Simulation summary

Fe<sub>3</sub>Cr<sub>3</sub>O<sub>8</sub> (C2/m) | r2SCAN+U | volume: 11 Å³/atom
SrLa<sub>4</sub>ON<sub>4</sub> (Immm) | HSE06 | volume: 18 Å³/atom
Sr<sub>2</sub>CdUO<sub>6</sub> (P2<sub>1</sub>/c) | r2SCAN+U | volume: 15 Å³/atom
SrNi3Cu2Sb3 (Cmcm) | r2SCAN | volume: 18 Å³/atom
AuIn<sub>2</sub> (Cmce) | r2SCAN | volume: 23 Å³/atom [experiment: AuIn2 (Fm-3m): volume 22.91 Å³/atom (diffraction)]
RbPdAuCl₄ (rubidium palladium gold chloride) (No. 2) | r2SCAN | volume: 31 Å³/atom
Ga<sub>3</sub>AsSe<sub>3</sub> (Cm) | r2SCAN+rVV10 | volume: 24 Å³/atom
GaAlTe<sub>3</sub> (C2/m) | r2SCAN+rVV10 | volume: 35 Å³/atom
Pb3ZrO8 (R-3) | r2SCAN | volume: 13 Å³/atom
LiAlSi (F-43m) | PBE | volume: 18 Å³/atom [experiment: volume 17.38 Å³/atom (diffraction)]
Cd<sub>2</sub>SiTe<sub>4</sub> (I-4) | r2SCAN | volume: 33 Å³/atom
CsScMgSb<sub>2</sub> (I-4m2) | r2SCAN | volume: 36 Å³/atom
Ba<sub>2</sub>AuH<sub>3</sub> (P-3m1) | HSE06 | volume: 22 Å³/atom
Rb<sub>2</sub>CuFe(CN)<sub>6</sub> (I4/mmm) | r2SCAN | volume: 17 Å³/atom [experiment: Rb2CuFe(CN)6 (Fm-3m): volume 15.53 Å³/atom (diffraction)]
Na2Pb2O5 (P21/m) | r2SCAN | volume: 14 Å³/atom
Ne (Fm-3m) | r2SCAN+rVV10 | volume: 16 Å³/atom
Ti3Re3GeSi2 (P-62m) | r2SCAN | volume: 15 Å³/atom
Ca3UN4 (I4/mmm) | r2SCAN | volume: 15 Å³/atom
Ba6Nb2O11 (P1) | PBE | volume: 19 Å³/atom
AcCoO3 (R-3c), no spin | r2SCAN+U | volume: 12 Å³/atom
C<sub>8</sub>H<sub>6</sub>O<sub>4</sub>S<sub>2</sub> (P-1) | r2SCAN+D4 | volume: 11 Å³/atom
NaRh<sub>4</sub>As<sub>3</sub> (P4/mmm) | r2SCAN | volume: 17 Å³/atom
Li2GaVO4 (I-4m2) | r2SCAN | volume: 9 Å³/atom
LiPt<sub>2</sub>Se<sub>3</sub> (R-3m) | r2SCAN | volume: 22 Å³/atom